Simulation summary

| formula | symmetry | case | theory | calculated band gap [eV] | lab value |
|---|---|---|---|---|---|
| tetragonal perovskite PbTiO₃ | - | (110) biaxial strain, ε = +2% | GW (G₀W₀@LDA) | 3.22 | - |
| SnSb₂O₆ | R3 | R3 atomic arrangement with 80% mixed pairs | LDA | 1.29 | - |
| KCrO₂ | C2/m | - | HSE06 | 4.65 | - |
| Zn₅HgSTe₅ | Cm | - | PBE | 0.56 | - |
| Ni₄CuIn₅ | P4/m | - | LDA | 0.00 | - |
| WZ InAs | - | - | PBE0 | 1.22 | InAs (wurtzite, P63mc): band gap = 0.48 eV (nanostructure, 10 K, polarized photocurrent spectroscopy) |
| ZnGeN₂ | P3m1 | - | HSE06 | 0.53 | ZnGeN2 (Pna21): band gap = 3.4 eV (direct) |
| CdZn₆O₇ | C2/m | - | PBE | 0.43 | - |